DFT results

Within PBE+U, orthorhombic GdAuAl in Pnma is found to have a volume of 21.5 Å³ per atom. ThCr2Si2-type BaCo2As2 was studied in DFT (PBE), where its magnetic moment equals 0.20 μB per atom. A free-standing 2D crystal of In6TeSSe4 was studied in PBE+rVV10L (remark: doubtful), where its electron affinity equals 4.35 eV. Within DFT-LDA, Cu2InGaO4 in P2/m (-3% uniaxial strain along [100], other dimensions held) is found to have a mean distance to the nearest neighbour of 1.859 Å, a shortest distance from In to its first shell of neighbours of 2.118 Å and a longest distance from In to its first shell of neighbours of 2.128 Å. Zr2W in Cmmm was studied in r2SCAN meta-GGA, where its calculated band gap equals 0.00 eV. Within DFT (PBE), KMoO4 in I41/a is found to have a formation energy of -1.71 eV per atom. vacancy-ordered double perovskite cesium hexachlorotitanate (P = 4 GPa) was studied in r2SCAN meta-GGA, where its volume equals 25.6 Å³ per atom. In the lab, Cs2TiCl6 (Fm-3m) at ambient pressure shows a volume of 29.64 Å³/atom (diffraction). Within r²SCAN0, hexagonal K6MnSe4 in P63mc (AFM stacking of FM (0001) layers) is found to have a calculated smallest direct gap of 3.519 eV and a largest spin moment on one atom of 4.483 μB. Within r²SCAN+rVV10, hexagonal indium monotelluride in P63/mmc (-0.75% [11-20] uniaxial strain) (remark: without LO-TO splitting) is found to have a highest zone-center phonon of 207 cm⁻¹. Within DFT (PBEsol), Ni2AgCuIn2 in Amm2 is found to have a lattice constant a of 4.210 Å, a lattice constant b of 5.424 Å, a lattice constant c of 8.920 Å, a density of 8.452 g/cm³ and a mean distance to the nearest neighbour of 2.521 Å. Within DFT (PBEsol), Ti3Ni3GeSi2 in P-62m is found to have a calculated band gap of 0.00 eV. Within DFT (PBEsol), Co2P in Pnma (-1.2% biaxial strain in the (100) plane) is found to have a longest distance from Co to its first shell of neighbours of 2.946 Å and a strain normal to the (100) plane of 1.568 %. monoclinic SnSiO4 in P21/c ((001) plane strained biaxially by -1.2%) was studied in rigid-ion Morse (force field), where its volume equals 9.9 Å³ per atom. Within MACE-MPA-0 (machine-learned potential), hexagonal TiCu in P-6m2 ((0001) plane strained biaxially by -0.8%) is found to have a lowest optical phonon at the zone centre (negative if imaginary) of 114.5 cm⁻¹. Within DFT (PBEsol), monoclinic Na5LiF6 in C2/m (-0.5% [100] uniaxial strain) is found to have an electron effective mass of 0.58 electron masses. SbVS4 in P-6m2 (no spin) was studied in PBE+D3(BJ), where its calculated band gap equals 0.00 eV. half-Heusler ScAuSn in F-43m (+3% [001] uniaxial strain) was studied in DFT (PBE) (remark: without LO-TO splitting), where its highest zone-center phonon equals 195 cm⁻¹. tetragonal Cd2MgTe3 in I-4m2 was studied in r2SCAN meta-GGA, where its bulk modulus equals 39 GPa. Within revPBE, CrNbO4 in Cmmm (+1.5% uniaxial strain along [010]) is found to have a magnetic moment of 0.50 μB per atom. Within DFT (PBEsol), orthorhombic TiGe3O8 in Immm is found to have a volume of 9.8 Å³ per atom. monoclinic Sc5AlN6 in P2/m (-3% axial strain along [001] at fixed cross-section) was studied in DFT (PBEsol), where its mean distance to the nearest neighbour equals 2.163 Å, its shortest distance from N to its first shell of neighbours equals 2.116 Å and its longest distance from N to its first shell of neighbours equals 2.233 Å. Within DFT (PBEsol), rhombohedral GaScAl2O6 in R3 ((0001) plane strained biaxially by -2.25%) (remark: doubtful) is found to have a hole mass (harmonic mean over directions) of 1.655 m_e. rhombohedral PdPtF6 in R-3 was studied in PET-OMat-S (machine-learned potential), where its volume equals 13.9 Å³ per atom. When PdPtF6 (R-3) is measured, the volume is 13.11 Å³/atom (diffraction). Pt2Pd3Ge2Sn3 in P3m1 (at 2 GPa) was studied in r2SCAN meta-GGA, where its density of states within about 0.2 eV of the Fermi level equals 0.443 states/eV per atom.